DFT results

With r2SCAN+D3(BJ), we obtain for a 2D form of CdSnS2 [R3m] (3 layers thick) an average nearest-neighbor distance of 2.541 angstrom, a z_max − z_min of the atomic positions of 20.23 angstrom and a mean layer spacing of 7.713 angstrom.

With PBE, we obtain for B11 TiAg [P4/nmm] a mean atomic volume of 17.5 A^3/atom. When TiAg (P4/mmm) is measured, the volume is 17.17 Å³/atom (diffraction).

Calculations on Ge-site Ga in ordered Ge1.5Si1.5N4 [P-6] (1-in-6 replacement) with PBEsol yield a cell length a of 7.879 angstrom, a unit-cell edge length c of 2.995 angstrom, an average bond length at the dopant site (4 nearest neighbors) of 1.882 angstrom and a relative change in mean atomic volume of 0.887 %.

Calculations on CdZn2S3 [R3] with PBE yield a cell length a of 6.862 angstrom and a unit-cell edge length c of 19.50 angstrom.

Calculations on Ge-site In in ordered Si0.5Ge0.5O2 [Cmmm] (-2.25% (001) epitaxial strain ({001} in tetragonal indexing), dopant fraction 1/4) with PBEsol yield a cell length a of 5.926 angstrom, a lattice parameter b of 5.991 angstrom, a unit-cell edge length c of 2.908 angstrom, an average bond length at the dopant site (6 nearest neighbors) of 2.022 angstrom and a relative change in mean atomic volume of 2.959 %.

Calculations on the (11-20) surface plane of ordered In0.4Ga0.2Al0.4Sb [R3m] (6.8 Å thick film) with PBE yield a surface energy of 0.44 J/m2.

Calculations on the (010) surface plane of Mn2GaB [Pmn21] (12.9 Å thick film) with PBEsol yield a calculated energy gap of 0.00 eV.

Calculations on a neutral In vacancy in InGaAl2O6 [R3] (40-atom cell) with PBEsol yield an average outward relaxation of the first-neighbor shell around the defect of 0.105 angstrom and a maximum atomic displacement in the host lattice of 0.211 angstrom.

Calculations on the (10-10) surface of GaF3 [R-3c] (4.3 Å film) with HSE06@PBE yield a calculated energy gap of 6.60 eV. When bulk GaF3 (R-3c) is measured, the band gap is 9.8 eV.

Calculations on a neutral vacant Zn site in zinc silicon nitride [P3m1] (36-site supercell) with LDA yield an average outward relaxation of the first-neighbor shell around the defect of 0.011 angstrom and a maximum atomic displacement in the host lattice of 0.079 angstrom.

With r2SCAN, we obtain for the (11-20) surface plane of rhombohedral LaCuO3 (5.5 Å thick film) a D(E) averaged from about 0.2 eV below to about 0.2 eV above EF of 0.455 states/eV per atom.

Calculations on the (010) surface plane of tantalum pentoxide [Cmmm] (19.5 Å thick film) with PBEsol yield an ionisation energy of 5.64 eV.

With HSE06, we obtain for cubic barium titanate a calculated energy gap of 3.26 eV. Experimentally, BaTiO3 (Pm-3m) has a band gap of 3.41 eV (thermal gap from high-temperature equilibrium conductivity (above 600 C), conductivity minimum vs PO2).

Calculations on a 2D form of boron nitride [P-6m2] (2 layers thick) with AM05 (remark: doubtful: it includes the strain energy of another functional's geometry) yield a cleaving energy of 0.07 J/m2.

With LDA, we obtain for a neutral vacant N site in B2NP [R3m] (28-site supercell) a calculated widest DOS gap near the Fermi level EF of 0.560 eV and a calculated highest occupied to lowest unoccupied eigenvalue gap of 0.000 eV.

Calculations on S-site As in tin disulfide [I41/amd] (1-in-16 replacement) with PBEsol yield a cell length a of 7.295 angstrom, a unit-cell edge length c of 10.47 angstrom, an average bond length at the dopant site (3 nearest neighbors) of 2.716 angstrom and a relative change in mean atomic volume of 0.396 %.

Calculations on the (11-20) surface plane of ordered Mg0.5Cd0.5Te [R3m] (7.0 Å thick film) with PBE yield an ionisation energy of 5.49 eV.

With HSEsol, we obtain for the (010) surface plane of ordered Hf0.5Ti0.5O2 [P21/m] (7.7 Å thick film) an electron affinity of 3.15 eV.

Calculations on ordered Sb2Te0.75Se0.5S1.75 [Pm] with PBE+D3(BJ) yield a conduction-band effective mass of 0.29 m₀.

With optB88-vdW, we obtain for TaWMo2Se8 [P-6m2] a D(E) averaged from about 0.4 eV below to about 0.4 eV above EF of 0.204 states/eV per atom.

Calculations on the (110) surface plane of RuCoAl2 [P4/mmm] (6.2 Å thick film) with PBEsol yield a calculated energy gap of 0.00 eV.

Calculations on C-site Cl (next to 6 Hf) in Hf3TaC4 [R-3m] (1-in-16 replacement) with SevenNet-l3i5 (machine-learned potential) yield a substitution energy of 0.71 eV.

With PBE, we obtain for the (100) surface plane of ordered Sn0.5Si0.5O2 [I-4] (10.5 Å thick film) a surface energy of 0.71 J/m2.

With PBE, we obtain for the (010) surface of TiPdSi2 [P21/m] (3.5 Å film) a D(E) averaged from about 0.2 eV below to about 0.2 eV above EF of 0.768 states/eV per atom.